Computed values

Crystal & Space group & System & Theory & Remark & Result & expt. \\
\hline
magnesium phosphide & P$\bar{3}$m1, #164 & - & LAK & doubtful: it includes the strain energy of another functional's geometry & formation enthalpy -0.72 eV/atom & Mg3P2 (Ia-3): formation enthalpy = -464.42 kJ/mol (298 K) \\
BaTaS3 & P63/mmc & (10-10) surface, 12.0 Å film & DFT-PBE & - & mean nearest-neighbor separation 2.639 angstrom; z$_{max}$ − z$_{min}$ of the slab's atomic positions 10.16 angstrom; shortest interatomic contact 2.469 angstrom & - \\
Co1 O1 Pd1 Se1 & R3m, #160 & - & MACE-MPA-0 (machine-learned potential) & doubtful: it relaxed to a cell whose proportions differ from the given one's by over 8% & V/N 15.3 Å³ per atom & - \\
Mo2 Nb1 & - & (10$\bar{1}$0)-oriented film, ~12 Å thick ({211} of the parent cubic lattice) & DFT-PBEsol & - & a-axis lattice constant 2.768 angstrom; length of lattice vector b 4.468 angstrom; mean nearest-neighbor separation 2.614 angstrom; separation of the outermost nuclei along the surface normal 9.927 angstrom & - \\
Ge1 Si1 W1 & I4mm, #107 & (110) surface plane, 11.6 Å thick layer & DFT-PBE & - & E$_{surf}$ 1.96 J/m^2 & - \\
Ag1 Cu1 Sn1 & I4/mmm, #139 & (001) surface plane, 12.8 Å thick layer & DFT-PBEsol & - & average DOS within approximately ±0.2 eV of the Fermi level 0.345 states/eV per atom & - \\
La2HfTiO7 & Imma & - & DFT-PBE & doubtful & electron effective mass m* 1.47 m₀ & - \\
body-centered cubic vanadium & - & neutral interstitial vanadium, supercell of 32 atoms & DFT (r2SCAN) & - & average DOS within approximately ±0.4 eV of the Fermi level 1.268 states/eV per atom & - \\
lithium thiogallate & Pmn2$_{1}$, #31 & - & AM05 & - & electron effective mass m* 0.32 m₀ & - \\
ordered Hf$_{0.5}$Zr$_{0.25}$Ti$_{0.25}$O$_{2}$ & C222, #21 & - & DFT-PBEsol & - & formation enthalpy -3.48 eV/atom & - \\
Al3 Cu1 & P4/mmm, #123 & neutral Al vacancy ($\mathrm{V_{Al}}$) (next to 8 Al and 4 Cu), Cu-rich limit, 32-atom supercell & DFT (LDA) & doubtful: it includes the strain energy of another functional's geometry & energy of formation 1.35 eV & - \\
PdNi4 & C2/m & (001) surface, 10.6 Å film & DFT (LDA) & doubtful: it includes the strain energy of another functional's geometry & E$_{surf}$ 3.46 J/m^2 & - \\
diphosphorus triselenide & P2$_{1}$/c, #14 & isolated sheet, 3 layers thick & PBE+D3(BJ) & - & cleavage energy 0.41 J/m^2 & - \\
Ag1 Cu5 Sn2 & Pmm2, #25 & Sn-site Cd ($\mathrm{Cd_{Sn}}$) (site 1 of 2), 12.5% Cd-doped & DFT (r2SCAN) & - & average DOS within approximately ±0.4 eV of the Fermi level 0.264 states/eV per atom & - \\
Ba1 O6 Sn1 Zr2 & Pmm2, #25 & Sn-site Au ($\mathrm{Au_{Sn}}$), substitution level 1/4 & DFT (r2SCAN) & - & net spin magnetisation per cell 1 μ_B; largest local magnetic moment (spin contribution) 0.216 μ_B & - \\
Mg1 O4 Sc2 & Fd$\bar{3}$m, #227 & neutral Sc vacancy ($\mathrm{V_{Sc}}$), pure-element reservoirs, 28-atom supercell & DFT-PBEsol & - & energy of formation 13.31 eV & - \\
S2 Se2 Sn1 Zr1 & P2/m, #10 & isolated sheet, 1L nanosheet & r²SCAN+rVV10 & doubtful: it includes the strain energy of another functional's geometry & formation enthalpy -1.00 eV/atom & - \\
Ir1 Pd1 Si4 Ti2 & Pm, #6 & neutral Pd vacancy ($\mathrm{V_{Pd}}$), pure-element reservoirs, 32-atom supercell & DFT-PBE & - & energy of formation 1.28 eV & - \\
cerium nickel borocarbide & I4/mmm, #139 & (100) surface plane, 3.6 Å thick layer & DFT-PBEsol & - & E$_{surf}$ 2.25 J/m^2 & - \\
Mg2MnB6 & C2/m & (001) surface, 18.4 Å film & SevenNet-0 (machine-learned potential) & - & E$_{surf}$ 1.61 J/m^2 & - \\
Zn3S2Se & P3m1 & Cd substituting for Zn (site 6 of 6), 1 in 18 & DFT-PBEsol & - & energy of substitution 0.55 eV & - \\
hexagonal-diamond germanium & P6$_{3}$/mmc, #194 & - & DFT-PBE & - & V/N 23.9 Å³ per atom & Ge (Fd-3m): volume = 22.64 Å³/atom (298 K, diffraction) \\
Ca1 O2 Zn1 & R$\bar{3}$m, #166 & (11$\bar{2}$0) surface plane, 6.4 Å thick layer & DFT (r2SCAN) & - & E$_{surf}$ 1.33 J/m^2 & - \\
AlPb2TaO6 & Pmm2 & neutral O vacancy (site 4 of 5), 40-atom cell, from the pure elements & LAK & doubtful: it includes the strain energy of another functional's geometry & energy of formation 6.27 eV & - \\
TiNbCN & I-4m2 & neutral N vacancy (next to 2 Nb and 4 Ti), 32-atom cell, from the pure elements & DFT-PBEsol & - & energy of formation 2.44 eV & - \\
ordered InP$_{0.5}$Sb$_{0.5}$ & P$\bar{4}$m2, #115 & neutral P vacancy ($\mathrm{V_{P}}$), supercell of 32 atoms & DFT-PBEsol & - & average outward movement of the atoms coordinating the defect site -0.324 angstrom; max. displacement of host atoms 0.555 angstrom & - \\
titanium orthosilicate & Cmmm, #65 & (010) surface plane, 9.4 Å thick layer & PBE+U & - & ionization potential 7.16 eV & - \\
Re2MoO9 & P-3m1 & - & PET-MAD-S 1.6 (machine-learned potential) & - & V/N 13.3 Å³ per atom & - \\
Ag3 Cl4 Cs1 & Pm$\bar{3}$m, #221 & - & PBE+D3(BJ) & doubtful: it includes the strain energy of another functional's geometry & excess enthalpy over a mechanical mixture of Fm$\bar{3}$m CsCl and Fm$\bar{3}$m AgCl 251.4 meV atom⁻¹ & - \\
rubidium aluminate & Pna2$_{1}$, #33 & (010) surface plane, 11.9 Å thick layer & DFT-PBE & - & E$_{surf}$ 1.04 J/m^2 & - \\
calcium metavanadate & C2/m, #12 & neutral H interstitial ($\mathrm{H_{i}}$), pure-element reservoirs, 27-atom supercell & DFT-PBEsol & - & energy of formation -0.04 eV & - \\
In1 La2 O6 Sc1 & P2$_{1}$/c, #14 & (010) surface plane, 11.5 Å thick layer & DFT-PBE & - & E$_{surf}$ 1.05 J/m^2 & - \\